Simulation summary

CaBi2HfO6 (R3), -1.2% biaxial strain in the (0001) plane by BEEF-vdW -> volume 15 Å³ per atom
MgCdHg2Se4 (Pm, #6) by PET-MAD-S 1.6 (machine-learned potential) -> volume 29 Å³ per atom
Hf3S3Se2Te (P3m1, #156), +2.25% (0001) biaxial strain by r2SCAN+D3(BJ)-ATM -> volume 26 Å³ per atom
SnGe5N8 (F-43m, #216), +0.8% (001) biaxial strain by r2SCAN+SOC -> volume 11 Å³ per atom
K2RbLaI6 (R3) by r²SCAN -> volume 52 Å³ per atom
rhombohedral BiFeO3 by r²SCAN -> volume 12 Å³ per atom [experiment: volume = 12.40 Å³/atom (10 K, diffraction)]
WN2 (P6422, #181) by r²SCAN -> volume 21 Å³ per atom [experiment: WN2 (R-3m): volume = 13.18 Å³/atom (diffraction)]
B19 WIr (Pmma), -1.5% biaxial strain in the (100) plane by PET-OMat-S (machine-learned potential) -> volume 15 Å³ per atom [experiment: unstrained WIr (Pmma): volume = 14.78 Å³/atom (diffraction)]